According to GGA-PBEsol, InGaAl2N4 (P3m1) (-1% biaxial strain in the (11-20) plane) has a lattice constant a of 3.204 Å, a lattice constant c of 20.92 Å, a density of 5.213 g/cm³, a mean distance to the nearest neighbour of 1.918 Å, a shortest distance from In to its first shell of neighbours of 2.060 Å and a longest distance from In to its first shell of neighbours of 2.162 Å.
According to revTPSS, cubic SrCaHfZrO6 (F-43m, No. 216) has a calculated smallest direct gap of 3.607 eV.
At the PET-OMAD-S (machine-learned potential) level, trigonal MgHg3S2Te2 (P3m1, No. 156) (remark: without LO-TO splitting) shows a top optical phonon of 333 cm-1.
At the GGA-PBE level, SiGe (P3m1) (-1.5% uniaxial strain along [1-100], other dimensions held) shows an energy relative to the unstrained cell of 2.483 meV/atom and a uniaxial stress, positive in tension of -2.409 GPa.
According to GGA-PBE, monoclinic BaSrTi2O6 (Pm, No. 6) (-1.5% uniaxial strain parallel to [100]) has a longest distance from Ti to its first shell of neighbours of 2.312 Å and a mean transverse strain of 0.647 %.
According to GGA-PBEsol, trigonal RuCoNiSi6 (P3m1, No. 156) has a density of states within about 0.2 eV of the Fermi level of 0.384 states/eV per atom.
Experimentally, unstrained NbC (Fm-3m) has a volume of 11.16 Å³/atom (diffraction). According to MACE-MPA-0 (machine-learned potential), rock-salt NbC (Fm-3m, No. 225) (biaxial ε∥ = -1.5%, (111) plane) has a volume of 11.2 Å³/atom.
Experiment gives GeBi4Te7 (P-3m1) an electron mass of 0.27 m_e (conductivity mass, strongly degenerate n-type, reflectivity). At the DFT-LDA level, GeBi4Te7 (P-3m1) shows a mean electron mass of 0.11 m_e.